{"formula": "tungsten molybdenum selenide WMoSe4", "case": "free-standing 2D crystal", "xc": "PET-MAD-S 1.6 (machine-learned potential)", "E_f [eV/atom]": -0.59}
{"formula": "Hf3VC4", "sg": "Pm-3m", "xc": "SevenNet-0 (machine-learned potential)", "E_f [eV/atom]": -0.72}
{"formula": "SrI2", "sg": "Fm-3m", "xc": "PBE", "density [g/cm³]": 4.327, "average nearest-neighbor distance [Å]": 3.491, "unit-cell edge length a [Å]": 8.063, "average I-site bond length (4 nearest neighbors) [Å]": 3.491, "measured": "SrI2 (SrI2-I orthorhombic, Pbca): density 4.59 g/cm³"}
{"formula": "lanthanum palladium boride LaPd3B", "sg": "Pm-3m", "case": "at p = 4 GPa", "xc": "PET-OMat-S (machine-learned potential)", "atomic volume [Å^3/atom]": 16.7, "measured": "LaPd3B (Pm-3m) at ambient pressure: volume 15.13 Å³/atom (diffraction)"}
{"formula": "strontium bismuth tantalum oxide Sr2BiTaO6", "sg": "Amm2", "case": "strained +4.5% in shear between [001] and [100]", "xc": "LDA", "computed bandgap energy [eV]": 1.25}
{"formula": "CoCu", "sg": "Pmm2", "xc": "PBEsol", "longest center-to-vertex distance in the Cu coordination polyhedron [Å]": 2.558}
{"formula": "cubic SrTiO3", "sg": "Pm-3m", "case": "at 6 GPa", "xc": "PET-OMat-S (machine-learned potential)", "atomic volume [Å^3/atom]": 11.9, "measured": "SrTiO3 (Pm-3m) at ambient pressure: volume 11.85 Å³/atom (diffraction)"}
{"formula": "BaLaMn2O6", "sg": "P4/mmm", "case": "spins ferromagnetic", "xc": "revTPSS", "density of states N(E) averaged over approximately EF ± 0.2 eV [states/eV per atom]": 0.109, "spin polarisation of the electronic states near the Fermi level [%]": 100, "largest on-site spin moment [Bohr magnetons]": 3.212}
{"formula": "gallium aluminum arsenide Ga2Al3As5", "sg": "R3m", "xc": "LDA", "orientationally averaged effective hole mass (harmonic average) [m₀]": 0.164, "Hill-averaged shear modulus GH [GPa]": 42.61, "Young's modulus (Voigt–Reuss–Hill average) [GPa]": 107.5, "second-order elastic constant C11 [GPa]": 140.0, "second-order elastic constant C12 [GPa]": 46.88}
{"formula": "SrZrPd4Ga4", "sg": "P4mm", "xc": "PET-OMat-S (machine-learned potential)", "remark": "without LO-TO splitting", "maximum zone-center phonon frequency (no LO-TO splitting) [cm⁻¹]": 274}
{"formula": "rubidium gallium vanadium fluoride Rb4GaVF12", "sg": "P-3m1", "case": "+3% uniaxial deformation along [0001], cell otherwise fixed", "xc": "HSE06", "computed direct gap Eg,dir [eV]": 2.908}
{"formula": "tantalum molybdenum vanadium carbide Ta3MoVC5", "sg": "R3m", "case": "(11-20) biaxial strain, ε = +0.5%", "xc": "PBE", "atomic volume [Å^3/atom]": 10.7}
{"formula": "EuGa2P2", "sg": "P2/m", "xc": "PBE+U", "net magnetic moment μ [μ_B/atom]": 1.40}
{"formula": "Nd3NiGa10", "sg": "Pmmm", "xc": "PBE", "atomic volume [Å^3/atom]": 20.1}
{"formula": "CoFe", "sg": "Pm-3m", "xc": "PBEsol", "second-order elastic constant C12 [GPa]": 179.1, "second-order elastic constant C44 [GPa]": 144.2, "largest on-site spin moment [Bohr magnetons]": 2.683, "Poisson's ratio (Hill)": 0.302, "polycrystalline longitudinal sound velocity [km/s]": 6.328, "polycrystalline transverse sound velocity [km/s]": 3.371, "measured": "ordered moment 2.9 μB (for Fe)"}
{"formula": "W2SnSiO8", "sg": "Imm2", "xc": "MACE-MPA-0 (machine-learned potential)", "frequency of the lowest Γ-point optical mode (negative values denote imaginary frequencies) [cm⁻¹]": 91.80}